First-principles data

Formula; Space group; Case; Functional; Remark; Result; lab value
Ba₂OTe; P4/nmm, tetragonal; sheared by +4.5% between the [001] and [100] axes; PBEsol; -; "energy relative to the unstrained cell 2.034 meV/atom; shear stress 0.470 GPa"; -
Hf₂S₄Te₂Zr; P3m1, trigonal; -; optB88-vdW; -; density of states within about 0.2 eV of the Fermi level 0.265 states/eV per atom; -
CoP₂RhY; I-4m2, tetragonal; -; r2SCAN; not the ground state; volume 14.8 Å³ per atom; -
AlGa₄Sb₅; I-4m2, tetragonal; -; PBEsol; -; "lowest optical phonon at the zone centre (negative if imaginary) 43.51 cm⁻¹; mean lattice thermal conductivity at 300 K 24.27 W/(m K); lattice thermal conductivity across the c axis at 300 K 26.66 W/(m K); mean lattice thermal conductivity at 300 K with a single isotope of each element 24.76 W/(m K)"; -
Si₂N₂O (disilicon dinitride oxide); Cmc2₁, orthorhombic; -; r2SCAN; -; calculated band gap 5.63 eV; -
Li2GeMoN4; I-4; +2% biaxial strain in the (001) plane; PET-OMAD-S (machine-learned potential); -; "energy relative to the unstrained cell 2.787 meV/atom; mean in-plane stress, positive in tension 1.944 GPa"; -
3R-molybdenum(IV) selenide; -; under uniaxial strain of +1.5% in the [11-20] direction, other dimensions fixed; PBEsol+DMFT; -; calculated band gap 0.86 eV; MoSe2 (R3m): optical gap 1.54 eV (nanostructure, 1 layer, photoluminescence)
Cs₄CuO₂RbTe; P4/mmm, tetragonal; -; MACE-MPA-0 (machine-learned potential); without LO-TO splitting; highest zone-center phonon frequency 590 cm⁻¹; -
L1₂-ordered AgPt₃; -; under uniaxial strain of +2% in the [110] direction, other dimensions fixed; HSE06; -; calculated band gap 0.00 eV; -
wurtzstannite copper zinc silicon selenide; -; -; r2SCAN+rVV10+SOC; doubtful: it includes the strain energy of another functional's geometry; formation energy -0.47 eV per atom; -
AuLiNb; Cmme, orthorhombic; fixed NbAuAg cell; HSE06; -; density of states within about 0.2 eV of the Fermi level 0.345 states/eV per atom; -
AlB2-type ScB2; P6/mmm; +1.6% biaxial strain in the (0001) plane, other dimensions held; HSE12s; -; "density of states within about 0.2 eV of the Fermi level 0.224 states/eV per atom; mean Fermi velocity 7.292 10⁵ m/s; energy relative to the unstrained cell 9.147 meV/atom; mean in-plane stress, positive in tension 8.915 GPa"; -
Ge₃Si; P-4m2, tetragonal; under 4 GPa; PBEsol on HSE06 bands + SOC; doubtful; "electron mobility at 300 K (mean over directions) 503.2 cm²/(V s); electron mobility at 300 K (in the basal plane) 430.1 cm²/(V s); electron mobility at 300 K (along c) 649.3 cm²/(V s); hole mobility at 300 K (mean over directions) 1837 cm²/(V s); hole mobility at 300 K (in the basal plane) 1830 cm²/(V s); hole mobility at 300 K (along c) 1852 cm²/(V s)"; Si0.25Ge0.75 (alloy, Fd-3m): electron mobility 370 cm²/(V s) (2.9e+16 carriers per cm³)
In2Au4SbBi; Fmmm; -; PET-OMat-S (machine-learned potential); without LO-TO splitting; highest zone-center phonon frequency 126 cm⁻¹; -
AgAuMg₂; Fm-3m, cubic; initial space group: Fm-3m; LDA; -; "density of states within about 0.2 eV of the Fermi level 0.273 states/eV per atom; mean Fermi velocity 12.70 10⁵ m/s; Drude plasma energy (mean over directions) 8.193 eV; resistivity times mean free path, ρλ (mean over directions) 9.555 10⁻¹⁶ Ω m²"; -
Li2CdI4; P-42m; -; B1WC; -; calculated smallest direct gap 3.568 eV; -
HfSc₂Se₄; Cmmm, orthorhombic; -; PBEsol; -; resistivity at 300 K 48.4 μΩ cm; -
Ga₂OTi₆; Fm-3m, cubic; -; r2SCAN; -; volume 14.8 Å³ per atom; -
TiIr3; P63/mmc; -; r2SCAN; -; "density 18.10 g/cm³; mean distance to the nearest neighbour 2.708 Å; lattice constant a 5.486 Å; lattice constant c 4.398 Å; mean distance from the Ir site to its 12 nearest neighbours 2.726 Å"; -
PNO; I212121; +1.6% uniaxial strain along [100]; r2SCAN; -; static dielectric constant 6.0; -
ZnSnF₆ (zinc hexafluorostannate); P312, trigonal; -; PBEsol+D3(BJ); -; volume 12.5 Å³ per atom; ZnSnF6 (R-3): volume 13.55 Å³/atom (diffraction)
Ti2VW; Fm-3m; -; optPBE-vdW; -; "density of states within about 0.2 eV of the Fermi level 1.604 states/eV per atom; mean Fermi velocity 3.085 10⁵ m/s; spin polarisation near the Fermi level -13.71 %; largest spin moment on one atom 1.548 μB"; -
quaternary Heusler MnCoNiSn; F-43m; -; HSE06; -; "density of states within about 0.2 eV of the Fermi level 0.164 states/eV per atom; spin polarisation near the Fermi level 50.24 %; largest spin moment on one atom 4.121 μB"; -
Ba4SeTe3; Cmmm; +1.6% biaxial strain in the (001) plane; PBEsol; -; calculated smallest direct gap 1.451 eV; -
rhombohedral elemental bismuth; -; +3% uniaxial strain parallel to [1-100]; HSE06; -; calculated band gap 0.00 eV; unstrained Bi (R-3m): smallest direct gap 0.01 eV (0 K, L-point gap of a semimetal, indirect band overlap)
IrV; C2/m, monoclinic; -; r2SCAN+rVV10; -; volume 13.5 Å³ per atom; IrV (P4/mmm): volume 13.79 Å³/atom (diffraction)
GaAsSSe3; P1; -; PBEsol; -; volume 25.2 Å³ per atom; -
F₆MoSb; R-3, rhombohedral; -; r2SCAN; without LO-TO splitting; highest zone-center phonon frequency 549 cm⁻¹; -
HfSe₂SnTe₂; C2/m, monoclinic; (100)-plane biaxial strain: +2%, cell clamped out of plane; rVV10; -; lowest optical phonon at the zone centre (negative if imaginary) 11.80 cm⁻¹; -
H₂INa; P2₁/m, monoclinic; -; PBEsol+D3(BJ); -; formation energy -0.88 eV per atom; -
AgAuC₂Ir₂Lu₄; I4/mmm, tetragonal; sheared by +2.25% between the [100] and [001] axes; MVS; -; density of states within about 0.2 eV of the Fermi level 0.238 states/eV per atom; -
Cu₂MgSc₃; P4/mmm, tetragonal; -; PBEsol; without LO-TO splitting; highest zone-center phonon frequency 251 cm⁻¹; -